DFT results

DFT-PBEsol predicts that B2NP in P3m1 has a bulk modulus K of 223 GPa.
DFT-PBEsol predicts that HfTiGeSi3 in C2 (+1% uniaxial strain along [100]) has a lattice constant a of 4.987 Å, a b lattice parameter of 8.435 Å, a length of lattice vector c of 5.025 Å, a ρ_calc of 6.931 g/cc, a mean NN distance of 2.597 Å and a smallest first-neighbour distance of germanium of 2.593 Å.
PET-OMat-S (machine-learned potential) gives FeMoNi2 in P4/mmm a cell volume per atom of 12.2 Å³ per atom.
SevenNet-0 (machine-learned potential) predicts that CdGaMg in I-4m2 has an elastic stiffness constant C11 of 56.61 GPa, an elastic stiffness constant C12 of 12.52 GPa, an elastic stiffness constant C13 of 34.02 GPa, an elastic stiffness constant C33 of 56.33 GPa and an elastic stiffness constant C44 of -22.80 GPa.
rev-vdW-DF2 gives Mo2ReSe8W in Pmm2 a density of states within about 0.4 eV of the Fermi energy of 0.227 states/eV per atom.
PW91 predicts that CsLuS2 in P6_3/mmc (+3% equibiaxial strain in (0001)) has a strain energy per atom of 13.99 meV atom⁻¹ and a ⟨σ∥⟩ (tension positive) of 2.599 GPa.
PET-OMat-S (machine-learned potential) predicts that Ti2V2CN in I-4m2 has a bulk modulus K of 155 GPa.
DFT-PBEsol predicts that a 2D sheet of germanium monosulfide (GeS) (remark: without LO-TO splitting) has a highest phonon wavenumber at q = 0 (without LO–TO splitting) of 331 cm^-1.
GFN1-xTB (tight binding) predicts that B3 titanium monocarbide has a Hill-averaged shear modulus GH of 41.45 GPa, a Young's modulus E in the Hill approximation of 115.7 GPa, an elastic stiffness constant C11 of 235.6 GPa, an elastic stiffness constant C12 of 157.7 GPa, an elastic stiffness constant C44 of 43.21 GPa and a Hill-averaged Poisson ratio of 0.395. When TiC (Fm-3m) is measured, the shear modulus is 178 GPa (ceramic, 96% dense, pulse-echo ultrasonic) and the Young's modulus is 462 GPa (5% porosity). When TiC (phase not stated) is measured, the Poisson's ratio is 0.19 (near-stoichiometric).
PET-OMat-S (machine-learned potential) gives As2BaCoFe in I-4m2 (+1% equibiaxial strain in (001)) a strain energy per atom of 1.534 meV atom⁻¹ and a ⟨σ∥⟩ (tension positive) of 1.320 GPa.
SevenNet-0 (machine-learned potential) predicts that manganese monosulfide (MnS) in Cmc2_1 (-1% [001] uniaxial strain) (remark: doubtful) has a cell volume per atom of 22.5 Å³ per atom. In experiments on unstrained MnS (F-43m), the volume is 21.95 Å³/atom (diffraction).
LAK gives MoTa in P4/nmm a cell volume per atom of 17.5 Å³ per atom.